| Crystal | Space group | Functional | Result | experiment |
|---|---|---|---|---|
| AsRaS₃ | Cmc2₁, #36 | r2SCAN+rVV10 | formation energy -1.13 eV/atom | - |
| Y4BCF | R-3m | r2SCAN | largest atom-resolved magnetic moment 0.35 μ_B; saturation magnetization 0.00 T; abs((N_↑ − N_↓)/(N_↑ + N_↓)) at E_F 0.0 %; lowest energy among non-FM spin configurations, referenced to FM -25 meV per magnetic atom | - |
| divanadium hydride | Pn3̄m, #224 | r2SCAN | highest Γ-point phonon frequency without LO–TO splitting 1618 cm⁻¹; minimum optical vibrational frequency 157 cm⁻¹; frequency of H vibrating in phase with its periodic images 1597 cm⁻¹ | - |
| lithium metagermanate | Cmc2₁, #36 | r2SCAN | ρ 3.50 g cm⁻³; E_hull (compound itself excluded from the hull) 14 meV per atom; atomization energy per atom 4.69 eV/atom | density = 3.5 g/cm³ (single crystal, 293 K, ultrasonic velocity) |
| AsIrSe | Pca2₁, #29 | r2SCAN+rVV10 | volume 17.6 Å^3/atom | - |
| Be₄C₄LaY | P4/mmm, #123 | r2SCAN | formation energy -0.20 eV/atom | - |
| BaInSn₃ | I4mm, #107 | r2SCAN | formation energy -0.40 eV/atom | - |
| Br₁₄Pb₅Sr₃Te | Cm, #8 | HSE06+D3 | calculated minimum direct band gap 2.60 eV; ρ 6.12 g cm⁻³; E_hull (compound itself excluded from the hull) 15 meV per atom | - |
| Bi₂O₄Pb | I4/mmm, #139 | HSE06 | calculated minimum direct band gap 0.86 eV | - |
| cesium triborate | P4₁2₁2, #92 | r2SCAN | volume 15.7 Å^3/atom | CsB3O5 (P212121): volume = 13.35 Å³/atom (diffraction) |
| AcCu₂Si₂ | I4/mmm, #139 | r2SCAN+rVV10 | ρ 7.59 g cm⁻³; E_hull (compound itself excluded from the hull) -28 meV per atom; atomization energy per atom 4.88 eV/atom; D(E_F) 0.29 per eV per atom | - |
| Al₃ZnZr₂ | R3̄m, #166 | r2SCAN | r2SCAN plasma frequency 2.75 eV; electrical resistivity of a square nanowire 8 nm wide at room temperature (r2SCAN) 44.9 μΩ-cm; phonon-limited resistivity at 77 K from the Ziman formula (r2SCAN) 2.53 μΩ-cm; temperature coefficient of resistivity (TCR) due to electron-phonon scattering at room temperature, calculated with r2SCAN 0.38 % per K; Drude mean free time of electrons at room temperature from the r2SCAN functional 29.6 fs; ratio of the largest to the smallest principal resistivity calculated with r2SCAN 1.07 | - |